First-principles data

Sr2NiOsO6 (space group I4/m) by r2SCAN → magnetization M 0.40 μ_B/atom
nickel zirconium fluoride NiZrF6 (space group Fm-3m) by PBE+U → arithmetic mean of the Voigt and Reuss shear moduli 36.47 GPa, Hill-averaged Young's modulus 96.89 GPa, second-order elastic constant C11 229.3 GPa, second-order elastic constant C12 26.26 GPa, second-order elastic constant C44 15.29 GPa, largest on-site spin moment 1.816 μB
alpha-SnO (space group P4/nmm), +1.2% biaxial strain in the (001) plane by LDA → theoretical band gap 0.22 eV; vs experimental value: unstrained SnO (P4/nmm): band gap = 0.7 eV
LuCr3Fe4O12 (space group C2/m) by PBE+U → magnetization M 0.15 μ_B/atom
S1 Se1 Sn2 (space group Amm2) by revPBE (remark: doubtful: it includes the strain energy of another functional's geometry) → enthalpy of formation -0.40 eV per atom
BaSrZrTiO6 (space group Pmmm) by MACE-MPA-0 (machine-learned potential) → volume 13.9 Å3/atom
B1 In1 N8 Sc2 Y4 (space group Pm) by PET-OMat-S (machine-learned potential) → lowest zone-center optical phonon frequency (negative if imaginary) 60.71 cm-1
strontium zirconate (space group P4mm) by PBEsol → enthalpy of formation -3.35 eV per atom; vs experimental value: SrZrO3 (Pnma): formation enthalpy = -1778.2 kJ/mol, or -3.686 eV/atom (298 K)
bismuth scandate (space group I4/mcm) by PBE → volume 13.3 Å3/atom; vs experimental value: BiScO3 (C2): volume = 13.73 Å³/atom (diffraction)
hafnium tin oxide Hf3SnO8 (space group Amm2) by PBEsol → me* 0.52 m₀
tantalum chromium nitride TaCrN2 (space group P4/mmm), +3% equibiaxial strain in (001) by PBEsol → magnetization M 0.63 μ_B/atom
gallium aluminum nitride GaAl2N3 (space group Cm), Cm configuration, 39% heteroatomic pairs by HSE03 (remark: doubtful: it includes the strain energy of another functional's geometry) → relative energy taking the Cm atomic ordering with 50% unlike-species pairs as zero 1.571 meV per atom
manganese rhodium nickel silicide MnRhNiSi (space group F-43m) by RPBE → density of states within about 0.2 eV of the Fermi energy 0.785 states/eV per atom, ⟨vF⟩ 3.636 10⁵ m/s, degree of spin polarisation around EF -34.58 %, largest on-site spin moment 3.699 μB
CrMoN2 (space group P-3m1), +0.75% uniaxial strain along [1-100] by PBEsol → volume 8.9 Å3/atom
barium lead hafnium oxide BaPbHf2O6 (space group Amm2) by PBE0 → theoretical band gap 5.89 eV
calcium zirconate (space group P3m1), -2% equibiaxial strain in (0001) by GW (G0W0@PBE) → theoretical Eg (direct) 5.335 eV
Li2AuBi intermetallic (space group F-43m) by WC → theoretical band gap 0.00 eV
Sc4In3N7 (space group R-3m), R-3m order with 43% unlike pairs by PBE → me* 0.73 m₀
SrGa2Se4 (space group Cccm), +1.2% biaxial strain in the (010) plane by r2SCAN → maximum distance from Ga to its first-shell neighbors 2.453 Å, lattice strain perpendicular to the (010) planes -0.734 %
SbAlP2 (space group R3m) by MACE-MPA-0 (machine-learned potential) (remark: without LO-TO splitting) → highest Γ-point phonon frequency 380 cm-1
Ge5 Si5 Sn2 (space group P3m1), uniaxial [11-20] strain of +1% by PBE → volume 24.4 Å3/atom
half-Heusler TiPtGe, -1% equibiaxial strain in (111) by PBE → volume 17.8 Å3/atom
iron nickel boride FeNiB2 (space group Amm2), sheared by +0.75% between the [001] and [010] axes by vdW-DF2 → theoretical band gap 0.00 eV
zirconium tin telluride ZrSnTe4 (space group P3m1), -1.6% equibiaxial strain in (0001) by PBE+D3(BJ) → lattice strain perpendicular to the (0001) planes 1.371 %